Simulation summary

RbVWO6 (P312) was studied in r²SCAN shifted to the HSE06 gap, where its refractive index n (λ → ∞) equals 2.10, its electronic contribution to the dielectric constant equals 4.42, its n(589 nm) equals 2.21, its Δn(λ → ∞) equals 0.190, its birefringence (λ = 589 nm) equals 0.242 and its Abbe coefficient equals 13.
Within DFT-r2SCAN, ZnLaCaSi3 (#69) is found to have a colour parameter L* of 68, a CIELAB a* of 1, a b* value of -6 and a chroma (C*ab) of 6.
WLuO4Cl (#2) was studied in DFT-HSE06, where its calculated minimum vertical gap between the valence and conduction bands equals 5.06 eV, its calculated band gap in the presence of spin-orbit coupling equals 4.77 eV and its calculated lowest direct bandgap including spin-orbit interaction equals 5.02 eV.
Within DFT-HSE06, K2SrBe2F8 (R-3m) is found to have a calculated energy gap of 9.69 eV.
InSc4S2 (#63) was studied in DFT-r2SCAN, where its elastic tensor component C11 equals 144 GPa, its elastic tensor component C12 equals 69.4 GPa, its elastic tensor component C13 equals 46.9 GPa, its elastic tensor component C22 equals 120 GPa, its elastic tensor component C23 equals 65.5 GPa and its elastic tensor component C33 equals 150 GPa.
N2H8VOF4 (#33) was studied in r²SCAN+U+rVV10, where its energy offset ΔE to the next same-spin valence band equals 0.00 eV and its separation of the valence-band edges of the two spin channels equals 2.47 eV.
Within DFT-r2SCAN, C-type lutetium sesquioxide is found to have a first-order pressure coefficient of the electronic gap of 14.6 meV/GPa, a calculated hydrostatic deformation potential of the gap (dE_g/dlnV) of -2.40 eV, a calculated derivative of the smallest direct gap with respect to ln V of -2.40 eV and a bulk modulus under hydrostatic loading of 164 GPa. Experimentally, it has a bulk modulus of 161 GPa (powder, sonic resonance).
Within r²SCAN+rVV10 shifted to the HSE06 gap, LaBiCl6 (C2/m) is found to have a direct optical absorption onset E_onset at 1 μm⁻¹ of 4.71 eV, a calculated E_onset − Eg of 0.01 eV, a direct optical absorption onset E_onset at 10 μm⁻¹ of 4.77 eV, a direct absorption coefficient at 589 nm of 0.00 per μm and a maximum theoretical PV efficiency for a 0.5-micrometer-thick absorber (direct absorption only) of 0.0 %.